Simulation summary

Q: What does r²SCAN give for hexagonal CsScS2 [No. 194]?
A: The lattice constant a is 3.884 Å, the lattice constant c is 15.91 Å, the density is 3.867 g/cm³ and the mean distance to the nearest neighbour is 2.833 Å.

Task: estimate the PBEsol+D3(BJ) result for zinc blende CdTe (uniaxial strain ε = +3% along [001]).
Answer: energy relative to the unstrained cell 1.888 meV/atom and uniaxial stress, positive in tension 0.733 GPa

Q: What does SOGGA give for RhCdAuZn3 [I4/mmm]?
A: The volume is 15 Å³/atom.

Task: estimate the r²SCAN result for TiPtNiZn [I-4m2] (-2.25% uniaxial strain along [100], other dimensions held).
Answer: mean distance to the nearest neighbour 2.616 Å, shortest distance from Pt to its first shell of neighbours 2.628 Å and longest distance from Pt to its first shell of neighbours 2.692 Å

Task: estimate the r2SCAN+D4 result for tetragonal LiLa2AuO2Te2 [No. 115].
Answer: mean electron effective mass 3.43 m_e

Q: What does PET-MAD-S 1.6 (machine-learned potential) give for AgRu2 [I4/mcm]?
A: The volume is 16 Å³/atom.

Task: estimate the r²SCAN result for LaInO3 [P63/mmc] (+1.2% biaxial strain in the (0001) plane).
Answer: volume 16 Å³/atom
In experiments on unstrained LaInO3 (Pnma), the volume is 13.97 Å³/atom (295 K, diffraction).

Q: What does r²SCAN give for monoclinic TiHfTaGe6 [No. 3] (at p = 4.5 GPa)?
A: The lattice constant a is 4.924 Å, the lattice constant b is 6.794 Å, the lattice constant c is 4.935 Å, the density is 9.767 g/cm³, the mean distance to the nearest neighbour is 2.651 Å and the shortest distance from Ta to its first shell of neighbours is 2.671 Å.

Q: What does r²SCAN give for tetragonal InGa2P3 [No. 119] (-1.5% (001) biaxial strain)?
A: The volume is 22 Å³/atom.

Q: What does r2SCAN+rVV10 give for tetragonal Ag2CdSe4 [No. 88] (at p = 4 GPa) (remark: doubtful: the cell's symmetry or starting geometry may have kept it from a lower structure)?
A: The density of states within about 0.4 eV of the Fermi level is 0.317 states/eV per atom.

Q: What does r²SCAN give for SrCa5Te6 [C2/m]?
A: The hole mass (harmonic mean over directions) is 0.356 m_e.

Task: estimate the HSE result for 3R-AgAlO2.
Answer: formation energy -2.1 eV/atom

Q: What does HSE give for La3Tl2 [Immm]?
A: The calculated band gap is 0.0 eV.

Q: What does HISS give for 3R-TaSe2 (at p = 6 GPa)?
A: The calculated band gap is 0.0 eV.
Experimentally, TaSe2 (R3m) at ambient pressure has a band gap of 0 eV (a metal, no gap).

Task: estimate the DSH result for orthorhombic BaSr3SbBr5 [No. 44].
Answer: calculated smallest direct gap 2.965 eV

Q: What does HSE give for trigonal ordered Cs1.5Na0.5WO4 [No. 164]?
A: The volume is 21 Å³/atom.

Task: estimate the optPBE-vdW result for tetragonal YLuHgO2 [No. 107].
Answer: volume 18 Å³/atom

Q: What does GGA-PBEsol give for tetragonal Ni4AuGa3 [No. 123]?
A: The lowest optical phonon at the zone centre (negative if imaginary) is 80.72 cm⁻¹, the resistivity from phonons at 300 K (in the basal plane) is 16.27 μΩ cm, the resistivity from phonons at 300 K (along c) is 17.49 μΩ cm, the electron-phonon coupling constant λ is 0.352 and the electrons' mean free path at 300 K is 6.049 nm.

Task: estimate the r2SCAN+D3(BJ) result for triclinic ordered RbSbS0.5Te1.5 [No. 1].
Answer: mean electron effective mass 0.69 m_e

Task: estimate the GGA-PBEsol result for cubic LiHfRhSn [No. 216].
Answer: shear modulus (Hill average) 75.17 GPa, Young's modulus (Hill average) 191.9 GPa, elastic constant C11 208.0 GPa, elastic constant C12 110.8 GPa and elastic constant C44 100.7 GPa

Task: estimate the PBEsol on HSE06 bands + spin-orbit coupling result for marcasite-type OsP2 [No. 58].
Answer: hole mobility at 300 K (mean over directions) 54.13 cm²/(V s)

Task: estimate the r2SCAN+rVV10 result for monoclinic LiInZrSe3 [No. 11].
Answer: calculated band gap 0.4 eV

Task: estimate the r2SCAN+D3(BJ) result for Ga2Te5 [Cmc21].
Answer: calculated band gap 0.9 eV
As measured, Ga2Te5 (I4/m) has a smallest direct gap of 1.36 eV (film, optical absorption corrected for scattering).

Task: estimate the SevenNet-l3i5 (machine-learned potential) result for trigonal ScLaPt2Al2 [No. 164] (remark: without LO-TO splitting).
Answer: highest zone-center phonon frequency 278 cm-1

Task: estimate the rVV10 result for triclinic ordered AgIn0.5Ga0.5Se0.5Te1.5 [No. 1] (at p = 6 GPa).
Answer: calculated smallest direct gap 0.586 eV

Q: What does GGA-PBEsol give for monoclinic RbKAuP [No. 11] (remark: doubtful)?
A: The mean electronic relative permittivity is 6.994 and the long-wavelength refractive index (mean over directions) is 2.645.

Task: estimate the r²SCAN result for β-Sn [No. 141].
Answer: density of states within about 0.2 eV of the Fermi level 0.438 states/eV per atom, mean Fermi velocity 13.31 10⁵ m/s, Drude plasma energy (mean over directions) 9.049 eV, Drude plasma energy (in the basal plane) 9.312 eV, Drude plasma energy (along c) 8.497 eV and resistivity times mean free path, ρλ (mean over directions) 8.684 10⁻¹⁶ Ω m²

Q: What does GGA-PBEsol give for Mg2Bi2AsP [C2] (remark: doubtful: the cell and its end members may not have kept one structure)?
A: The energy of mixing from Mg2AsP3 and Mg2Bi3As in the C2 structure is 22.37 meV/atom.

Task: estimate the GGA-PBEsol result for tetragonal ScPtZn [No. 107].
Answer: elastic constant C13 102.3 GPa, elastic constant C33 223.5 GPa, elastic constant C44 52.87 GPa, Drude plasma energy (mean over directions) 3.934 eV, Drude plasma energy (in the basal plane) 4.365 eV and Drude plasma energy (along c) 2.884 eV

Q: What does LAK give for tetragonal FePdPt2 [No. 123] (uniaxial strain ε = +1.5% along [110]) (remark: doubtful)?
A: The spin polarisation near the Fermi level is -54.87 %.

Q: What does GGA-PBEsol give for GdFe2Si2 [I4/mmm]?
A: The density is 7.379 g/cm³, the mean distance to the nearest neighbour is 2.409 Å, the lattice constant a is 3.928 Å, the lattice constant c is 9.485 Å and the mean distance from the Gd site to its 18 nearest neighbours is 3.112 Å.

Task: estimate the HSE result for orthorhombic CsCuSe [No. 63] (uniaxial strain ε = -1.2% along [100]).
Answer: lowest optical phonon at the zone centre (negative if imaginary) 23.63 cm⁻¹